Calculated properties

1. CuAl2-type dichromium boride, (001) in-plane biaxial strain of +1%: HSE06 volume 9.2 Å³/atom [measured: unstrained Cr2B (I4/mcm): volume 9.67 Å³/atom (diffraction)]
2. C4H16B5NO11 (No. 1), (001) in-plane biaxial strain of +1.5%: SevenNet-0+D3(BJ) (machine-learned potential) volume 9.5 Å³/atom [measured: unstrained C4H16B5NO11 (P1): volume 9.50 Å³/atom (120 K, diffraction)]
3. tetrataenite (NiFe): r2SCAN volume 11.2 Å³/atom [measured: volume 11.49 Å³/atom (diffraction)]
4. Au2CdSiSe4 (I-42m): HSE06 volume 25.3 Å³/atom